First-principles data

- Br2Ca2O2Zn (space group C2/m, no. 12): DFT-HSE06 calculated minimum direct band gap 5.179 eV, hole conductivity effective mass (directional harmonic mean) 1.150 mₑ
- AlBGaP3 (space group P3m1, no. 156), (0001) plane strained biaxially by +0.75%: evGW0@r²SCAN calculated minimum direct band gap 2.048 eV
- O8P2SrZr (space group P-3, no. 147): DFT-PBEsol calculated minimum direct band gap 3.832 eV
- AlN3ScY (space group P3m1, no. 156), under uniaxial strain of +1.6% in the [1-100] direction, other dimensions fixed: AM05 calculated minimum direct band gap 1.421 eV
- molybdenum trioxide (space group P6_3, no. 173), (10-10) plane strained biaxially by -1.2%: DFT-HSE06 calculated minimum direct band gap 3.808 eV; vs measured: MoO3 (orthorhombic alpha-MoO3, Pnma): smallest direct gap = 3.2 eV (nanostructure, diffuse reflectance spectroscopy)
- ordered Mg0.75Zn0.25O (space group P4/nmm, no. 129): DFT-r2SCAN calculated minimum direct band gap 4.319 eV
- tetradymite (Bi2STe2), sheared by +1.12% between the [1-100] and [0001] axes: r²SCAN+rVV10 calculated minimum direct band gap 0.572 eV; vs measured: unstrained Bi2STe2 (R-3m): band gap = 0.22 eV (polycrystal, from the Seebeck coefficient against temperature)
- InKSe2 (space group I-4m2, no. 119), at the lattice parameters of KInS2: r²SCANh calculated minimum direct band gap 2.540 eV; vs measured: InKSe2 (C2/c): optical gap = 2.71 eV (at an unstated temperature, from a Tauc plot of absorption, on a film)
- Sn3SSe5 (space group R3), +1.2% shear strain between [1-100] and [11-20]: evGW0@r²SCAN calculated minimum direct band gap 1.672 eV; vs measured: unstrained Sn3SSe5 (alloy, P-3m1): optical gap = 1.41 eV (300 K, piezoreflectance)
- C2LiN3 (space group Cmcm, no. 63): DSH calculated minimum direct band gap 7.480 eV
- AgBr2Cl4Fr2Y (space group I4/mmm, no. 139): HISS calculated minimum direct band gap 6.125 eV
- BeCd2Hg2Se5 (space group I-4m2, no. 119): DFT-HSE06 calculated minimum direct band gap 0.895 eV
- Al2Ga2S7Sr2Te (space group Cm, no. 8), under uniaxial strain of +2.4% in the [100] direction, other dimensions fixed: DFT-HSE06 calculated minimum direct band gap 3.799 eV
- cubic Cs2NaAlF6 (space group Fm-3m), +2% biaxial strain in the (001) plane: DFT-HSE06 calculated minimum direct band gap 8.921 eV, E_strain 1.250 meV/atom, direction-averaged in-plane stress σip (positive for tension) 0.617 GPa
- Al3NPAs (space group Imm2), +0.5% uniaxial strain along [010]: DFT-HSE06 calculated minimum direct band gap 1.224 eV
- Bi2O6SnSr (space group R3, no. 146), at a pressure of 4 GPa: DFT-HSE06 calculated minimum direct band gap 4.114 eV
- AlGa2N5Sc2 (space group R3m, no. 160), at a pressure of 12 GPa: DD-r²SCANH calculated minimum direct band gap 2.665 eV
- ordered Sn0.25Ge0.75O2 (space group C2/m, no. 12): DFT-r2SCAN calculated minimum direct band gap 2.123 eV
- CdInAsS (space group R3m): TASK calculated minimum direct band gap 1.265 eV
- CsRbAs2F8 (space group C2): PBE0 calculated minimum direct band gap 7.003 eV
- BaMgS2 (space group Cmcm, no. 63): DFT (LDA) calculated minimum direct band gap 2.091 eV
- KLiTe2Zn (space group I-4m2, no. 119): N12-SX calculated minimum direct band gap 2.509 eV, hole conductivity effective mass (directional harmonic mean) 0.661 mₑ
- Br3CsRb2 (space group P-3m1, no. 164): DD-r²SCANH calculated minimum direct band gap 7.306 eV
- Ba5S3SeTe (space group Cm, no. 8): WC calculated minimum direct band gap 1.804 eV